PET-OMat-S (machine-learned potential) run on ordered InP0.25As0.25Sb0.5 (I-4), -1.5% isotropic strain within the (001) plane finished: volume = 31.5 A^3/atom
r2SCAN run on NaCl-type CaTe, under uniaxial strain of +1% in the [001] direction finished: volume = 32.8 A^3/atom; vs measured: unstrained CaTe (Fm-3m): volume 31.93 Å³/atom (diffraction)
PBEsol run on FeCuBaYO5 (P4mm) finished: volume = 12.5 A^3/atom
PBE+D3(BJ) run on Pt3Ti2Se10 (P-3m1) finished: heat of formation = -0.65 eV/atom
GLLB-SC run on ordered Mg0.5Zn0.5O (Pm) (remark: doubtful) finished: hole effective mass (harmonic mean over directions) = 1.097 m_0
r2SCAN+rVV10 run on Bi2InSb3Te9, sheet finished: calculated lowest direct bandgap = 0.947 eV
PBEsol run on AlInCdO4 (R3m), under uniaxial strain of -2% in the [11-20] direction finished: cell parameter a = 3.325 Å, length of lattice vector c = 27.14 Å, density = 6.192 g cm⁻³, mean nearest-neighbour (NN) spacing = 1.994 Å, minimum first-shell coordination distance d_min of Al = 1.847 Å, longest Al bond length in the first coordination shell = 1.920 Å
PBEsol run on BiLiO3 (R-3c), in the LiNbO3 lattice finished: electron band mass = 0.57 m_0
PBEsol run on InB4N5 (R3m) (remark: doubtful: the result may have an error that comes from the set-up or the analysis) finished: average distance from the In site to its 4 nearest neighbors = 2.534 Å
SevenNet-l3i5 (machine-learned potential) run on In2AlGaMg2O8 (Pm), +3% uniaxial strain along [001], other dimensions held finished: strain energy Es = 7.376 meV per atom, uniaxial stress (tension positive) = 6.537 GPa
PBEsol run on In6AlP5As2 (R3m), +3% biaxial strain in the (0001) plane, other dimensions held finished: strain energy Es = 20.22 meV per atom, average in-plane normal stress (+ tensile, − compressive) = 4.123 GPa
LDA run on Cd4PbS4Se (I-4m2), +1.5% isotropic strain within the (100) plane (remark: doubtful) finished: hole effective mass (harmonic mean over directions) = 1.447 m_0
LDA run on BiSbSeTe2 (C2/m) finished: volume = 30.1 A^3/atom
PBE run on In3NPAs (P3m1), +1.5% axial strain along [0001] at fixed cross-section finished: near-Fermi-level density of states (DOS, window half-width ≈ 0.2 eV) = 0.133 states/eV per atom, strain energy Es = 1.819 meV per atom, uniaxial stress (tension positive) = 1.855 GPa
PBE+D3(BJ) run on bulk Janus 3R-MoSSe, under uniaxial strain of +1% in the [11-20] direction finished: static εr = 14.5
PBEsol run on Pb3Hf2SnO9 (P4mm) finished: volume = 14.0 A^3/atom
CHGNet 0.3.0 (machine-learned potential) run on rhombohedral GeTe finished: volume = 27.2 A^3/atom; vs measured: GeTe (Fm-3m): volume 27.16 Å³/atom (diffraction)
HSE06@PBE run on YH2F (P4/mmm), at 6 GPa finished: calculated lowest direct bandgap = 3.478 eV
rVV10 run on In7Au4Sb (Amm2), at 3 GPa finished: near-Fermi-level density of states (DOS, window half-width ≈ 0.4 eV) = 0.314 states/eV per atom
PBEsol run on Sn2Pb2Au (Ccc2), ε_biax = +2% in the (001) plane, all other strains zero finished: near-Fermi-level density of states (DOS, window half-width ≈ 0.2 eV) = 0.533 states/eV per atom, strain energy Es = 7.345 meV per atom, average in-plane normal stress (+ tensile, − compressive) = 2.041 GPa
PET-OMat-S (machine-learned potential) run on VNbAs2Cl2 (P2/m), +3% biaxial strain in the (010) plane finished: volume = 22.0 A^3/atom
PBE run on YSc2InN4 (I4/mmm) finished: electron band mass = 0.32 m_0
rev-vdW-DF2 run on ordered SnS0.5Se0.25Te0.25 (Pm) finished: volume = 27.6 A^3/atom
PBE run on Ti3C2Ge (P63/mmc), at 4.5 GPa finished: calculated electronic band gap = 0.00 eV; vs measured: Ti3C2Ge (MAX phase, P63/mmc) at ambient pressure: band gap 0 eV (a metal, no gap)